Calculated properties

## MnPtPdSn (space group F-43m), at 4 GPa
r2SCAN results
density of states within about 0.2 eV of the Fermi level: 0.368 states/eV per atom
mean Fermi velocity: 8.329 10⁵ m/s
spin polarisation near the Fermi level: -9.53 %
largest spin moment on one atom: 4.067 μB

## Ti2NbSn intermetallic (space group Cmcm)
PBEsol results
density of states within about 0.2 eV of the Fermi level: 0.912 states/eV per atom

## cadmium zinc tin oxide (CdZn3SnO6) (space group R3m), shear strain of +2.25% between the [1-100] and [0001] directions
r2SCAN results
mean distance to the nearest neighbour: 2.017 Å
shortest distance from Sn to its first shell of neighbours: 2.030 Å
longest distance from Sn to its first shell of neighbours: 2.265 Å

## Ni4AgAl3 intermetallic (space group P4/mmm)
PET-OMat-S (machine-learned potential) results
remark: without LO-TO splitting
highest zone-center phonon: 382 cm⁻¹

## C15 uranium dialuminide, uniaxial strain ∥ [001]: +3%
HSE06 results
theoretical band gap: 0.0 eV
experiment: unstrained UAl2 (Fd-3m): band gap 0 eV (a metal, no gap)

## Mg2AgO6Br (space group R3), on the lattice of Mg2AgO6I
r2SCAN results
remark: doubtful: the cell's symmetry or starting geometry may have kept it from a lower structure
mean distance to the nearest neighbour: 1.999 Å
mean distance from the Br site to its 6 nearest neighbours: 2.009 Å

## tin cadmium zinc selenide (SnCdZnSe3) (space group Imm2)
PBEsol results
remark: without LO-TO splitting
highest zone-center phonon: 198 cm⁻¹

## ZrNb5Ir2 intermetallic (space group P-4m2)
SevenNet-l3i5 (machine-learned potential) results
bulk modulus: 201 GPa

## Pt7Pb intermetallic (space group Fm-3m)
GFN1-xTB (tight binding) results
volume: 18 Å³ per atom

## K3AsP2 (space group C2/c)
PBEsol results
remark: doubtful
static dielectric constant: 14

## W8Re intermetallic (space group I4/mmm), in the unit cell of Nb8Re
PBEsol results
density of states within about 0.2 eV of the Fermi level: 0.638 states/eV per atom
shear modulus (Hill average): 118.8 GPa
Young's modulus (Hill average): 301.5 GPa
elastic constant C11: 383.9 GPa
elastic constant C12: 133.9 GPa
elastic constant C13: 131.0 GPa

## U4ReOsAl6 (space group P-3m1), +3% uniaxial strain along [0001]
r2SCAN results
magnetic moment: 0.9 μB per atom

## AcCuTeO6 (space group P312)
PBEsol results
volume: 14 Å³ per atom

## cesium uranium gold sulfide (CsUAuS3) (space group Cmcm)
PET-OMat-S (machine-learned potential) results
bulk modulus: 28 GPa

## ordered K3Zn0.5Cd0.5H5 (space group I-42m)
PBEsol results
volume: 18 Å³ per atom

## L12 NbCo3 (space group Pm-3m), -0.8% uniaxial strain along [001]
N12 results
density of states within about 0.2 eV of the Fermi level: 0.997 states/eV per atom
mean Fermi velocity: 2.595 10⁵ m/s
energy relative to the unstrained cell: 0.453 meV/atom
uniaxial stress, positive in tension: -2.105 GPa

## Al7N2P2As3 (space group Cm), on the lattice of Ga7N2P2As3
r2SCAN+rVV10 results
hole mass (harmonic mean over directions): 0.425 m_e

## ordered TaMo0.5W0.5SiC3 (space group Cm), (001)-plane biaxial strain: +1.2%
HISS results
volume: 12 Å³ per atom

## CuAlSSe (space group P1), P1 chemical order, 58% hetero-pairs
HSE06 results
theoretical band gap: 2.7 eV

## C6H4F8N2O6 (space group P-1), uniaxial strain ∥ [100]: -0.5%
rVV10 results
volume: 10 Å³ per atom
experiment: unstrained C6H4F8N2O6 (P-1): volume 11.69 Å³/atom (293 K, diffraction)

## NaBrF2 (space group R-3m)
HSE06 results
volume: 18 Å³ per atom

## Heusler MnCo2Si (space group Fm-3m), +1.2% biaxial strain in the (001) plane
TM results
density of states within about 0.2 eV of the Fermi level: 0.316 states/eV per atom
mean Fermi velocity: 4.959 10⁵ m/s
spin polarisation near the Fermi level: 99.99 %
largest spin moment on one atom: 2.980 μB
energy relative to the unstrained cell: 3.279 meV/atom
mean in-plane stress, positive in tension: 4.251 GPa
experiment: unstrained MnCo2Si (L21, Fm-3m): ordered moment 3.6 μB (for Mn)

## barium iron molybdenum oxide (space group P4/mmm)
vdW-DF results
magnetic moment: 0.4 μB per atom
experiment: Ba2FeMoO6 (double perovskite, Fm-3m): saturation moment per atom 0.3 μB (polycrystal, high-field value, low temperature, SQUID magnetometry)

## In6Rh2Pt intermetallic (space group P-3m1)
SOGGA11 results
formation energy: -0.3 eV per atom

## Hf2TiCrN4 (space group Imma)
PBEsol results
volume: 10 Å³ per atom

## Ga3Al4As6Sb (space group Imm2)
HSE06 results
theoretical smallest direct gap: 1.560 eV

## PbSi8C (space group R3m)
GFN1-xTB (tight binding) results
remark: without LO-TO splitting
highest zone-center phonon: 658 cm⁻¹

## magnesium lead tin telluride (MgPb3SnTe5) (space group R3m), R3m chemical order, 21% hetero-pairs
MACE-MPA-0 (machine-learned potential) results
formation energy: -0.5 eV per atom

## Ca2Ir4ZnSi3 (space group P-4m2)
HSE06 results
bulk modulus: 162 GPa

## delafossite AgAlO2 (space group R-3m)
r2SCAN results
density: 6.298 g/cm³
mean distance to the nearest neighbour: 1.965 Å
lattice constant a: 2.879 Å
lattice constant c: 18.38 Å
mean distance from the Al site to its 6 nearest neighbours: 1.917 Å
experiment: a = 2.89, c = 18.27 Å (3-layer polytype, powder)

## La5Ag4Al intermetallic (space group P4/mmm)
PET-OMAD-S (machine-learned potential) results
remark: without LO-TO splitting
highest zone-center phonon: 214 cm⁻¹

## Ru3Ni7 (space group C2/m)
PBEsol results
volume: 11 Å³ per atom